DFT results

Q: What does GFN1-xTB (tight binding) give for Cu3Cl2Br in Immm, no. 71?
A: The VRH shear modulus G is 23.77 GPa, the Young's modulus E in the Hill approximation is 64.75 GPa, the Poisson's ratio (Hill) is 0.362, the longitudinal acoustic velocity (polycrystalline average) is 4.547 km s⁻¹ and the polycrystalline transverse sound velocity is 2.113 km s⁻¹.

Q: What does CHGNet 0.3.0 (machine-learned potential) give for rutile-type CoF2?
A: The VRH shear modulus G is 22.91 GPa, the Young's modulus E in the Hill approximation is 62.67 GPa, the c11 is 94.81 GPa, the c12 is 70.34 GPa, the c13 is 66.52 GPa and the c33 is 119.7 GPa.
When CoF2 (P42/mnm) is measured, the shear modulus is 37.71 GPa (rutile, 298 K, Hill average from single-crystal elastic constants, ultrasonic pulse).

Q: What does PET-OMat-S (machine-learned potential) give for RuAsSb in Pmn2_1, no. 31?
A: The VRH shear modulus G is 76.45 GPa, the Young's modulus E in the Hill approximation is 191.2 GPa, the Poisson's ratio (Hill) is 0.251, the longitudinal acoustic velocity (polycrystalline average) is 5.208 km s⁻¹, the polycrystalline transverse sound velocity is 3.004 km s⁻¹ and the θ_D from elastic constants is 369.2 K.

Task: estimate the MACE-MPA-0 (machine-learned potential) result for V6Cu2CO in P4/mmm.
Answer: VRH shear modulus G 52.69 GPa, Young's modulus E in the Hill approximation 137.2 GPa, c11 246.3 GPa, c12 89.88 GPa, c13 63.81 GPa and c33 149.6 GPa

Q: What does PET-MAD-S 1.6 (machine-learned potential) give for CrN in P-6m2, no. 187?
A: The VRH shear modulus G is 158.7 GPa, the Young's modulus E in the Hill approximation is 397.5 GPa, the c11 is 492.0 GPa, the c12 is 142.3 GPa, the c13 is 122.1 GPa and the c33 is 667.9 GPa.
Experimentally, CrN (B1-NaCl, Fm-3m) has a Young's modulus of 400 GPa.

Task: estimate the MACE-MPA-0 (machine-learned potential) result for CdInAlO4 in R3m, no. 160.
Answer: VRH shear modulus G 42.13 GPa, Young's modulus E in the Hill approximation 115.1 GPa, c11 198.5 GPa, c12 103.5 GPa, c13 107.8 GPa and c33 273.1 GPa

Q: What does MACE-MPA-0 (machine-learned potential) give for InGa3As3Bi in Amm2, no. 38?
A: The VRH shear modulus G is 20.83 GPa and the Young's modulus E in the Hill approximation is 54.71 GPa.

Task: estimate the SevenNet-l3i5 (machine-learned potential) result for Ag4TeO5 in P-1, no. 2.
Answer: VRH shear modulus G 14.65 GPa, Young's modulus E in the Hill approximation 40.17 GPa, Poisson's ratio (Hill) 0.371, longitudinal acoustic velocity (polycrystalline average) 3.170 km s⁻¹, polycrystalline transverse sound velocity 1.436 km s⁻¹ and θ_D from elastic constants 195.7 K

Task: estimate the MACE-MPA-0 (machine-learned potential) result for BeHgS2 in R3m, no. 160.
Answer: VRH shear modulus G 24.32 GPa, Young's modulus E in the Hill approximation 64.50 GPa, c11 85.17 GPa, c12 39.55 GPa, c13 45.02 GPa and c33 144.3 GPa

Task: estimate the SevenNet-0 (machine-learned potential) result for Hf2Zr3Ti2N7 in C2/m, no. 12.
Answer: VRH shear modulus G 109.5 GPa and Young's modulus E in the Hill approximation 290.2 GPa

Q: What does EAM (force field) give for Fe5Co4Pt in P4/mmm, no. 123 (remark: doubtful: it relaxed to a cell whose proportions differ from the given one's by over 8%)?
A: The VRH shear modulus G is 73.66 GPa, the Young's modulus E in the Hill approximation is 197.2 GPa, the c11 is 250.1 GPa, the c12 is 188.0 GPa, the c13 is 180.9 GPa and the c33 is 236.7 GPa.

Task: estimate the PET-MAD-S 1.6+D3(BJ) (machine-learned potential) result for Al3AsSb2 in P3m1.
Answer: VRH shear modulus G 30.68 GPa, Young's modulus E in the Hill approximation 77.94 GPa, c11 100.5 GPa, c12 36.41 GPa, c13 29.97 GPa and c33 115.8 GPa

Q: What does PET-OMat-S (machine-learned potential) give for VPdNi in Imm2, no. 44?
A: The VRH shear modulus G is 69.19 GPa, the Young's modulus E in the Hill approximation is 185.1 GPa, the Poisson's ratio (Hill) is 0.338, the longitudinal acoustic velocity (polycrystalline average) is 5.536 km s⁻¹, the polycrystalline transverse sound velocity is 2.741 km s⁻¹ and the θ_D from elastic constants is 389.7 K.

Task: estimate the MACE-MPA-0 (machine-learned potential) result for Mg2AsBr in R3m, no. 160.
Answer: VRH shear modulus G 10.42 GPa, Young's modulus E in the Hill approximation 28.04 GPa, c11 61.99 GPa, c12 35.75 GPa, c13 11.69 GPa and c33 43.34 GPa

Task: estimate the SevenNet-0 (machine-learned potential) result for VTa2NbO8 in Cmm2.
Answer: VRH shear modulus G 61.94 GPa and Young's modulus E in the Hill approximation 167.9 GPa

Task: estimate the LDA result for SnGe2S3 in Cm, no. 8.
Answer: VRH shear modulus G 26.95 GPa, Young's modulus E in the Hill approximation 68.37 GPa, Poisson's ratio (Hill) 0.269, longitudinal acoustic velocity (polycrystalline average) 4.191 km s⁻¹, polycrystalline transverse sound velocity 2.358 km s⁻¹ and θ_D from elastic constants 285.1 K

Task: estimate the MACE-MPA-0 (machine-learned potential) result for Pd3Ni5 in P2/m.
Answer: VRH shear modulus G 77.28 GPa and Young's modulus E in the Hill approximation 203.4 GPa

Task: estimate the PBEsol result for IrO2 in Pa-3, no. 205.
Answer: VRH shear modulus G 153.8 GPa, Young's modulus E in the Hill approximation 399.1 GPa, c11 499.6 GPa, c12 241.6 GPa, c44 173.0 GPa and Poisson's ratio (Hill) 0.297

Q: What does SevenNet-l3i5 (machine-learned potential) give for WNbAl10 in P312, no. 149?
A: The VRH shear modulus G is 36.45 GPa, the Young's modulus E in the Hill approximation is 99.24 GPa, the c11 is 164.3 GPa, the c12 is 109.9 GPa, the c13 is 86.63 GPa and the c33 is 178.3 GPa.

Task: estimate the MACE-MPA-0 (machine-learned potential) result for Cu2BiGaO4 in P-3m1, no. 164.
Answer: VRH shear modulus G 21.54 GPa, Young's modulus E in the Hill approximation 60.38 GPa, c11 111.9 GPa, c12 81.88 GPa, c13 80.94 GPa and c33 271.9 GPa

Q: What does MACE-MPA-0 (machine-learned potential) give for rocksalt HfN in Fm-3m, no. 225?
A: The VRH shear modulus G is 128.6 GPa, the Young's modulus E in the Hill approximation is 335.1 GPa, the c11 is 505.8 GPa, the c12 is 172.3 GPa, the c44 is 108.0 GPa and the Poisson's ratio (Hill) is 0.303.
As measured, it has a shear modulus of 202 GPa (cubic), a Young's modulus of 420 GPa (ceramic, 298 K, 5% porosity), a C11 of 679 GPa (295 K, neutron scattering), a C12 of 119 GPa (295 K, neutron scattering), a C44 of 150 GPa (rock salt) and a Poisson's ratio of 0.25 (cubic).

Q: What does PET-OMAD-S (machine-learned potential) give for zincblende SiGe?
A: The VRH shear modulus G is 46.44 GPa, the Young's modulus E in the Hill approximation is 115.9 GPa, the c11 is 120.8 GPa, the c12 is 54.39 GPa, the c44 is 58.12 GPa and the Poisson's ratio (Hill) is 0.248.

Q: What does PET-OMat-S (machine-learned potential) give for ZrTiNbN3 in P3m1, no. 156?
A: The VRH shear modulus G is 124.8 GPa, the Young's modulus E in the Hill approximation is 323.5 GPa, the c11 is 410.9 GPa, the c12 is 160.4 GPa, the c13 is 214.2 GPa and the c33 is 389.7 GPa.

Task: estimate the r²SCAN+D3(BJ) result for α-Mg3Sb2.
Answer: VRH shear modulus G 21.55 GPa, Young's modulus E in the Hill approximation 56.33 GPa, c11 85.45 GPa, c12 41.92 GPa and c13 23.10 GPa
Experimentally, it has a shear modulus of 15.7 GPa (resonant ultrasound spectroscopy) and a Young's modulus of 41 GPa (approximate value).